Relaxed structures from a DFT study of GaP (F-43m) with Si on 6.25% of the Ga sites (1.5×10²¹ cm⁻³); periodic array of neutral dopants, at the undoped r2SCAN lattice

They can include metastable forms, forms that only their symmetry keeps from distorting, and reference structures, such as a clean host or a free molecule. Many lattices were held, and may come from another functional.

A doped cell (Ga15SiP16), relaxed in r2SCAN on the undoped crystal's lattice:
{"group": "I-43m", "cell": {"a": 10.904}, "sites": [["Ga", "6b", 0, 0, 0.5], ["Ga", "24g", 0.0021, 0.2494, 0.7506], ["P", "8c", 0.1209, 0.1209, 0.1209], ["P", "24g", 0.1244, 0.374, 0.374], ["Si", "2a", 0, 0, 0]]}
